First-principles data

[HSE06@PBE] In4TeSe2S [Cm]: calculated band gap = 0.6 eV
[HSE06] ordered PbS0.75Se0.25 [Cmmm], -3% (001) biaxial strain: calculated band gap = 0.5 eV
[HSE06@PBE] MgZnAl4O8 [F-43m], +3.6% biaxial strain in the (001) plane, other dimensions held: calculated band gap = 5.5 eV
[PBEsol] WMo3C4 [P63/mmc], +1.2% biaxial strain in the (0001) plane: calculated band gap = 0.0 eV
[LAK] MgMnGe [P4/nmm], -0.75% uniaxial strain along [001]: calculated band gap = 0.0 eV
[HSE06@PBE] ordered AlTe0.25Se0.5S0.25 [P3m1]: calculated band gap = 1.2 eV
[PBE] TiSiO4 [C222_1], at the lattice parameters of GeSiO4: calculated band gap = 4.1 eV
[PBEsol] Y6ScAlN8 [C2/m], -3% uniaxial strain along [001] (remark: doubtful: the gap is so narrow that the bands may be crossed or inverted): calculated band gap = 0.1 eV
[GW (G0W0 from PBEsol)] BaSrMgTeO6 [F-43m]: calculated band gap = 4.5 eV
[RPBE] In3NPAs [P3m1]: calculated band gap = 0.0 eV
[GW (G0W0 from PBEsol)] ordered NaCaAs0.5Sb0.5 [P4mm]: calculated band gap = 1.6 eV
[GW (G0W0 from PBE)] ordered Sn0.5Si0.5O2 [Cmmm]: calculated band gap = 4.1 eV
[HSE06@PBE] chalcopyrite ZnSiAs2: calculated band gap = 1.6 eV; vs lab value: band gap 1.74 eV (chalcopyrite, 298 K, pseudodirect)
[PBEsol] WMo2N3 [C2/m], +2.4% uniaxial strain along [001]: calculated band gap = 0.0 eV
[PBE0] Si3TiO8 [P-43m]: calculated band gap = 4.9 eV
[PBEsol] ordered Sc0.8Ga0.2N [R-3m], at the lattice parameters of Sc4InN5: calculated band gap = 0.4 eV
[r2SCANh] K5LiSe3 [P-62m]: calculated band gap = 2.3 eV
[PBE] cubic SrTiO3 [Pm-3m], -1.2% uniaxial strain along [110]: calculated band gap = 1.8 eV; vs lab value: unstrained SrTiO3 (cubic perovskite, Pm-3m): band gap 3.2 eV
[TPSS] ScTi3C4 [Cmmm]: calculated band gap = 0.0 eV
[HSE06@PBE] ordered Si0.5Ge0.5 [Pm]: calculated band gap = 0.9 eV; vs lab value: Si0.5Ge0.5 (alloy, amorphous): optical gap 1.43 eV (film, hydrogenated a-Si,Ge:H, about 50 at.% Ge, magnetron sputtered, Tauc plot)
[PBE+D3(BJ)-ATM] rutile GeO2, +1% (001) biaxial strain: calculated band gap = 1.3 eV; vs lab value: unstrained GeO2 (rutile, P42/mnm): band gap 4.68 eV (10 K, optical absorption)
[PBE] FeRh2Ni [P-6m2] (remark: doubtful): calculated band gap = 0.0 eV
[PBE] Ba2TiSnO6 [Pmm2], +1.5% uniaxial strain along [001], other dimensions held: calculated band gap = 1.7 eV
[r2SCAN] MnGeS2 [C2/m]: calculated band gap = 0.5 eV
[GLLB-SC] ordered Cd0.75Zn0.25Se0.5Te0.5 [Cm], -3% uniaxial deformation along [001]: calculated band gap = 1.3 eV
[HSE06@PBE] TaSbO5 [P2/m]: calculated band gap = 2.5 eV
[PBEsol] ordered PdGe0.25Si0.75 [Pm], +2% uniaxial deformation along [100]: calculated band gap = 0.0 eV
[r2SCAN] HfZrO4 [Pc]: calculated band gap = 4.4 eV
[GLLB-SC] ordered AlP0.25Sb0.25As0.5 [I-4]: calculated band gap = 2.0 eV
[PBE] Ge6O [P-31m]: calculated band gap = 0.0 eV
[HSE03] pyrite-type PtAs2: calculated band gap = 0.4 eV; vs lab value: band gap 0.8 eV (thermal gap)
[RPBE] Pb2BiPS6 [C2/m], at the lattice parameters of Pb2BiSbS6: calculated band gap = 0.0 eV